DFT results

[PET-OMat-S (machine-learned potential)] NiPt2Ag3Bi6 (space group R-3, No. 148): polycrystalline transverse sound velocity = 1.326 km s⁻¹, Debye characteristic temperature from elastic data = 152.8 K
[TASK] CsAgBr2 (space group R-3m, No. 166) (remark: doubtful): directionally averaged hole effective mass (harmonic mean) = 1.377 m_e
[MS1] WAl (space group P4/nmm): E_form = -0.11 eV/atom
[HSE06 hybrid DFT] In3Ga4P6As (space group R3m, No. 160), +3% biaxial strain in the (0001) plane: min. optical phonon freq. at Γ (imag. as negative) = 37.21 cm⁻¹
[AM05] B2 cobalt aluminide (remark: without LO-TO splitting): top zone-centre optical mode = 346 cm⁻¹
[MACE-MPA-0 (machine-learned potential)] Ba5In (space group P4/mmm, No. 123): min. optical phonon freq. at Γ (imag. as negative) = 25.99 cm⁻¹
[r2SCAN meta-GGA] HfTiRuPtSb2 (space group Cc, No. 9), +2.4% uniaxial strain along [010]: mean atomic volume = 20.4 A^3/atom
[GGA-PBEsol] In3GaAs3P (space group Pmm2, No. 25): mean atomic volume = 26.0 A^3/atom
[r2SCAN+D3(BJ)] Na2PdH6 (space group Fm-3m, No. 225), +3% uniaxial strain along [001]: strain-induced change in total energy = 1.145 meV per atom, stress along the uniaxial loading direction (positive for tension) = 1.208 GPa
[r2SCAN meta-GGA] In2Al4P3Sb3 (space group P3m1), -3% biaxial strain in the (11-20) plane: min. optical phonon freq. at Γ (imag. as negative) = 24.01 cm⁻¹
[GGA-PBEsol] HgMg2S2Se (space group R3m, No. 160) (remark: doubtful): low-frequency dielectric constant = 10.8
[r2SCAN meta-GGA] Ba3SrGe2S8 (space group Pm, No. 6): E_form = -1.72 eV/atom
[RPA@PBEsol] CrFeCoSi (space group F-43m, No. 216) (remark: doubtful: it includes the strain energy of another functional's geometry): E_form = -0.17 eV/atom
[r2SCAN meta-GGA] RhCu3 (space group Cmmm, No. 65): calculated E_g = 0.00 eV
[HSE06 hybrid DFT] Cd2GeSiAs4 (space group I-4), at 1.5 GPa (remark: without LO-TO splitting): top zone-centre optical mode = 396 cm⁻¹
[TASK] InFeB2O6 (space group R-3), -1% uniaxial strain along [11-20] (remark: not the ground state): maximum site-projected spin moment = 4.318 Bohr magnetons
[r2SCAN meta-GGA] In6PSb5 (space group C222, No. 21), at 1 GPa: min. optical phonon freq. at Γ (imag. as negative) = 38.71 cm⁻¹
[OFR2] Y3AgAl3Ge2 (space group P-62m, No. 189): mean atomic volume = 19.9 A^3/atom
[DFT-LDA] ScRhFeCd (space group F-43m, No. 216) (remark: without LO-TO splitting): top zone-centre optical mode = 226 cm⁻¹
[HSE06 hybrid DFT] MgCd2Sn (space group P4/mmm, No. 123), on the lattice of MgAg2Sn: calculated E_g = 0.00 eV
[HSEsol] Hf2Ta3Pt (space group R-3m, No. 166): min. optical phonon freq. at Γ (imag. as negative) = 84.95 cm⁻¹
[DD-r2SCANH] AlGa3Se4 (space group C2, No. 5): calculated E_g = 1.97 eV
[BEEF-vdW] AsSe3S2F (space group P1) (remark: doubtful: it relaxed to a cell whose proportions differ from the given one's by over 8%): mean atomic volume = 30.1 A^3/atom
[PET-OMAD-S (machine-learned potential)] BaLi2AlS4 (space group I222, No. 23) (remark: without LO-TO splitting): top zone-centre optical mode = 419 cm⁻¹
[GGA-PBEsol] tetragonal strontium tungstate (remark: doubtful): lattice thermal conductivity perpendicular to the c axis at 300 K = 2.574 W/m·K; vs experiment: thermal conductivity = 3.133 W/(m K) (in the basal plane, 303.15 K, laser flash diffusivity with DSC specific heat)
[AFQMC] Li5PSe (space group P4/mmm, No. 123): cohesive energy (E_coh) = 3.080 eV/atom
[PET-OMAD-S (machine-learned potential)] gamma-molybdenum monocarbide (space group P-6m2, No. 187), +2% biaxial strain in the (10-10) plane: strain-induced change in total energy = 17.36 meV per atom, half-trace of the in-plane stress tensor (compression negative) = 13.33 GPa
[PBEsol0] Cs2NaRhCl6 (space group Fm-3m, No. 225): calculated lowest direct bandgap = 3.826 eV
[r2SCAN meta-GGA] Ti2NiPdGa2 (space group P-6m2), at 12 GPa: mean atomic volume = 13.4 A^3/atom
[HSE06 hybrid DFT] Al4NP2Sb (space group P-4m2): calculated lowest direct bandgap = 0.799 eV
[DFT-LDA] FeGa (space group Pm-3m, No. 221): Debye characteristic temperature from elastic data = 488.6 K
[GGA-PBEsol] TaNb5S6 (space group P-31m, No. 162), +2% biaxial strain in the (0001) plane (remark: without LO-TO splitting): top zone-centre optical mode = 386 cm⁻¹